{"compound": "AuTlBr4", "space_group": "C2/m", "system": "sheet, 3 layers", "method": "rVV10", "calculated direct band gap [eV]": 0.773}
{"compound": "Mo2VO6", "space_group": "P42/mnm", "system": "neutral Mo vacancy, vs. pure elements, 36 atoms/cell", "method": "DFT-LDA", "remark": "doubtful: it includes the strain energy of another functional's geometry", "ΔE_f [eV]": 3.42}
{"compound": "(100)-oriented Ag2HgSI2 surface", "space_group": "Cmc21", "system": "6.8 Å slab", "method": "HSE06 hybrid DFT", "surface energy [J m⁻²]": 0.11}
{"compound": "ordered In0.8Al0.2As0.6Sb0.4", "space_group": "R3m", "system": "Se dopant on a Sb site (next to 4 In), site fraction 1/8", "method": "r2SCAN+D3(BJ)", "density of states within about 0.4 eV of the Fermi energy [states/eV per atom]": 0.124}
{"compound": "(10-10)-oriented Mg3Sc3CuGe2 surface", "space_group": "P-62m", "system": "18.1 Å slab", "method": "vdW-DF-cx", "WF [eV]": 3.36}
{"compound": "CrRh7", "space_group": "Fm-3m", "system": "neutral Cr vacancy, 32-atom cell, Rh-rich", "method": "r2SCAN+rVV10", "remark": "doubtful", "ΔE_f [eV]": 1.44}
{"compound": "(100)-oriented LaCoPO surface", "space_group": "P4/nmm", "system": "9.7 Å slab", "method": "DFT-LDA", "total magnetic moment per atom [μB per atom]": 0.00}
{"compound": "(101)-oriented TiV3 surface", "space_group": "P4/nmm", "system": "8.7 Å slab", "method": "vdW-DF-C09", "density of states within about 0.2 eV of the Fermi energy [states/eV per atom]": 1.394}
{"compound": "BaIrRhCu", "space_group": "R3m", "system": "(11-20) surface, 4.3 Å film", "method": "HSE06 hybrid DFT", "calculated energy band gap [eV]": 0.00}
{"compound": "BaCuPd2O4", "space_group": "Ama2", "method": "DFT (PBEsol)", "formation energy per atom [eV per atom]": -1.08}
{"compound": "(001)-oriented Y2ZrAs3 surface", "space_group": "I4/mmm", "system": "16.8 Å slab", "method": "DFT-LDA", "WF [eV]": 3.65}
{"compound": "YScGe4", "space_group": "P2/c", "method": "vdW-DF2", "remark": "doubtful: it includes the strain energy of another functional's geometry", "YGe2–ScGe2 mixing energy (I41/amd endmembers as reference) [meV per atom]": 14.33}
{"compound": "(111)-oriented Ba2MgH6 surface", "space_group": "Fm-3m", "system": "13.8 Å slab", "method": "HSE06 hybrid DFT", "calculated energy band gap [eV]": 3.56}
{"compound": "InBiTe", "space_group": "Pnma", "system": "Sb dopant on a Te site, 25% Sb doping", "method": "DFT (PBEsol)", "calculated energy gap between occupied and unoccupied states [eV]": 0.000, "calculated maximum bandgap in the neighbourhood of the Fermi energy [eV]": 0.382}
{"compound": "Cd2Hg3Te5", "space_group": "Imm2", "method": "DFT (PBEsol)", "bulk modulus K [GPa]": 42}
{"compound": "(010)-oriented SrCa2In2Ge surface", "space_group": "Cmcm", "system": "11.7 Å slab", "method": "DFT (PBEsol)", "density of states within about 0.2 eV of the Fermi energy [states/eV per atom]": 0.450}
{"compound": "Mn3Sn", "space_group": "Fm-3m", "method": "MS1", "remark": "not the ground state", "total magnetic moment per atom [μB per atom]": 2.73}
{"compound": "ordered In0.2Al0.8P0.2Sb0.8", "space_group": "I-4", "method": "DFT (PBEsol)", "single-crystal elastic constant C13 [GPa]": 43.07, "single-crystal elastic constant C33 [GPa]": 84.45, "single-crystal elastic constant C44 [GPa]": 37.98, "Poisson's ratio ν_H in the Hill approximation": 0.278, "calculated Vickers hardness (empirical relation) [GPa]": 4.473, "isotropic aggregate V_P [km/s]": 4.679}
{"compound": "CaLa2Zn3", "space_group": "P4/mmm", "method": "HSE06 hybrid DFT", "density of states within about 0.4 eV of the Fermi energy [states/eV per atom]": 0.650}
{"compound": "AgInTe2", "space_group": "I-42d", "system": "Gd substituting for Ag, 1 in 8", "method": "r2SCAN meta-GGA", "remark": "doubtful", "total spin magnetic moment of the cell [μ_B]": 7.799, "maximum local spin moment [μ_B]": 6.926}
{"compound": "CaPt2O4", "space_group": "P42/mmc", "system": "neutral Pt on the Ca site, vs. pure elements, 28 atoms/cell", "method": "MACE-MPA-0 (machine-learned potential)", "ΔE_f [eV]": 7.45}
{"compound": "(100)-oriented FrLiZnPo2 surface", "space_group": "I-4m2", "system": "9.1 Å slab", "method": "HISS", "calculated energy band gap [eV]": 1.79}
{"compound": "Y3NiIn5", "system": "film with its surfaces parallel to the (10-10) planes, thickness ≈ 13 Å, indices referred to the ordered cell, Tl substituted for the outermost In", "method": "DFT (PBEsol)", "WF [eV]": 3.64}
{"compound": "BaSrSi", "space_group": "F-43m", "system": "neutral Ba vacancy, 24-atom host supercell", "method": "r2SCAN+D4", "remark": "doubtful: the moment doesn't fit the electron count, so bands are partly filled on this k-mesh", "total spin magnetic moment of the cell [μ_B]": 0.667, "maximum local spin moment [μ_B]": 0.067}
{"compound": "(001)-oriented BaTiO3 surface", "space_group": "P21/m", "system": "18.9 Å slab", "method": "DFT (PBEsol)", "IP [eV]": 5.29}
{"compound": "Ba2Sr7", "space_group": "P-31m", "method": "HSE06 hybrid DFT", "remark": "doubtful", "calculated energy gap between occupied and unoccupied states [eV]": 0.017}
{"compound": "(010)-oriented MgCd2SSe2 surface", "space_group": "Imm2", "system": "12.6 Å slab", "method": "DFT (PBEsol)", "IP [eV]": 6.06}
{"compound": "Mg2Ti3AlS8", "space_group": "R-3m", "system": "neutral S vacancy (next to 1 Al, 1 Mg and 2 Ti), 28-atom cell, from the pure elements", "method": "r2SCAN meta-GGA", "ΔE_f [eV]": 3.82}
{"compound": "La6Ru2Zn", "space_group": "C2/m", "method": "r2SCAN+D3(BJ)-ATM", "density of states within about 0.4 eV of the Fermi energy [states/eV per atom]": 0.953}
{"compound": "(100)-oriented BeAg2SnS4 surface", "space_group": "I-42m", "system": "10.5 Å slab", "method": "HSE06 hybrid DFT", "⟨d_NN⟩ [angstrom]": 2.282, "film thickness t from the outermost nuclear positions [angstrom]": 10.19, "minimum interatomic distance [angstrom]": 2.135}
{"compound": "SiC2N4", "space_group": "Pn-3m", "method": "sX-LDA", "calculated maximum bandgap in the neighbourhood of the Fermi energy [eV]": 4.926, "calculated energy gap between occupied and unoccupied states [eV]": 4.926}
{"compound": "BiSbSe2Te", "space_group": "R3m", "experiment": "BiSbSe2Te (tetradymite solid solution, R-3m): band gap = 0.3 eV (77 K, scanning tunneling spectroscopy)", "method": "rev-vdW-DF2", "calculated energy band gap [eV]": 0.35}